DFT results

K6H2ClF3 (Cm, no. 8); r²SCAN-L (remark: doubtful: it includes the strain energy of another functional's geometry); formation energy: -1.83 eV/atom
FeMoO4Cl (P4/nmm, no. 129); r²SCAN+rVV10; formation energy: -1.81 eV/atom
PdV2Te6 (C2/m); rev-vdW-DF2; density of states within about 0.2 eV of the Fermi level: 0.696 states/eV per atom
GeSi5 (C222, no. 21); PBE0; calculated band gap: 1.66 eV
CaZrN2 (I-42d, no. 122); OFR2; volume: 16.3 Å³/atom
NbV4Co (F-43m, no. 216); GAM; density of states within about 0.2 eV of the Fermi level: 1.051 states/eV per atom; spin polarisation near the Fermi level: 8.74 %; largest spin moment on one atom: 1.915 μB
PtSn4-type IrSn4, [001] axis strained uniaxially by -1%; vdW-DF2; calculated band gap: 0.00 eV; vs experiment: unstrained IrSn4 (I41/acd): band gap 0 eV (a metal, no gap)
perovskite yttrium chromite, [100] axis strained uniaxially by +0.8%; r2SCAN meta-GGA (remark: not the ground state); hole mass (harmonic mean over directions): 2.664 m_e; largest spin moment on one atom: 2.826 μB; energy relative to the unstrained cell: 0.489 meV/atom; uniaxial stress, positive in tension: 1.962 GPa; vs experiment: YCrO3 (Pnma): ordered moment 2.45 μB (for Cr, at 12 K, by neutron diffraction, on a powder)
Ir5Al (P4/mmm, no. 123); PET-OMat-S (machine-learned potential); formation energy: 0.06 eV/atom
Nb2W5 (R-3m, no. 166); TPSS; density of states within about 0.2 eV of the Fermi level: 0.409 states/eV per atom
Zr6NO (R-3); DFT (PBEsol); formation energy: -1.26 eV/atom
CBrAs (R3m, no. 160), ε_biax = -0.5% in the (0001) plane; HSE06+BSE; binding energy of the lowest direct exciton: 2.636 eV; energy of the lowest bright exciton: 3.305 eV